GaAl2AsSb2 (No. 44), at 4.5 gigapascals by DFT (PBEsol) (remark: without LO-TO splitting) -> maximum zone-center phonon frequency (no LO-TO splitting) 380 1/cm
LaSi2TaO8 (No. 119), at 7.5 gigapascals by SevenNet-0+D3(BJ) (machine-learned potential) (remark: without LO-TO splitting) -> maximum zone-center phonon frequency (no LO-TO splitting) 1076 1/cm
cubic barium metatitanate, uniaxial strain ε = -0.8% along [110] by DFT (PBE) (remark: without LO-TO splitting) -> maximum zone-center phonon frequency (no LO-TO splitting) 460 1/cm; vs measured: unstrained BaTiO3 (P4mm): highest zone-centre phonon 519 cm⁻¹ (polycrystal, Raman)
rocksalt hafnium(IV) carbide (No. 225), uniaxial strain ε = -3% along [001] by DFT (PBEsol) (remark: without LO-TO splitting) -> maximum zone-center phonon frequency (no LO-TO splitting) 548 1/cm
Mo6InAs (No. 200) by PET-OMAD-S (machine-learned potential) (remark: without LO-TO splitting) -> maximum zone-center phonon frequency (no LO-TO splitting) 260 1/cm
Ba2RuTaO6 (No. 225) by SevenNet-l3i5 (machine-learned potential) (remark: without LO-TO splitting) -> maximum zone-center phonon frequency (no LO-TO splitting) 772 1/cm
La2FeGaO6 (R-3) by DFT (PBE) (remark: not the ground state; without LO-TO splitting) -> maximum zone-center phonon frequency (no LO-TO splitting) 642 1/cm
GeBiSbSe4 (No. 119) by DFT (PBE) (remark: without LO-TO splitting) -> maximum zone-center phonon frequency (no LO-TO splitting) 132 1/cm